| Formula | Space group | Case | expt. | Functional | Result |
|---|---|---|---|---|---|
| rhombohedral RbNa<sub>2</sub>P | No. 160 | - | - | PBEsol | energy of formation -0.25 eV per atom |
| hcp Cu | No. 194 | - | - | LDA (VWN) | density of states within about 0.2 eV of the Fermi level 0.324 states/eV per atom; mean Fermi velocity 9.965 10⁵ m/s |
| orthorhombic MnFe<sub>5</sub> | No. 38 | - | - | BEEF-vdW | density of states within about 0.2 eV of the Fermi level 1.207 states/eV per atom; spin polarisation near the Fermi level -1.26 %; largest spin moment on one atom 0.418 μB |
| monoclinic P<sub>2</sub>SSe<sub>2</sub> | No. 12 | at 0.5 gigapascals | - | PET-OMat-S+D3(BJ) (machine-learned potential) | volume 20.3 Å³ per atom |
| rhombohedral CaSb<sub>2</sub>VO<sub>6</sub> | No. 146 | - | - | PBE+U | largest spin moment on one atom 1.020 μB |
| C10H4N2S2 | P21/c | +3% biaxial strain in the (010) plane | unstrained C10H4N2S2 (P21/c): volume = 12.86 Å³/atom (293 K, diffraction) | r2SCAN+D3(BJ) | volume 12.6 Å³ per atom |
| cubic HfZr<sub>3</sub>Co<sub>4</sub>Fe<sub>4</sub>In<sub>4</sub> | No. 215 | - | - | PBEsol | lowest optical phonon at the zone centre (negative if imaginary) 116.8 cm⁻¹ |
| PdPt6Ni5 | Immm | - | - | PET-OMat-S (machine-learned potential) | shear modulus (Hill average) 76.72 GPa; Young's modulus (Hill average) 205.2 GPa; Poisson's ratio (Hill average) 0.337; longitudinal speed of sound in a polycrystal 4.437 km/s; transverse speed of sound in a polycrystal 2.198 km/s; elastic Debye temperature 307.1 K |